Computed values

## MoO3 (space group Cmcm, no. 63), -2% uniaxial strain along [100]
GW (G₀W₀@r2SCAN) results
theoretical band-gap energy: 0.66 eV
experiment: unstrained MoO3 (orthorhombic alpha-MoO3, Pnma): band gap = 3.2 eV

## MgScAu (space group P-62m, no. 189)
hybrid DFT (HSE06) results
theoretical band-gap energy: 0.00 eV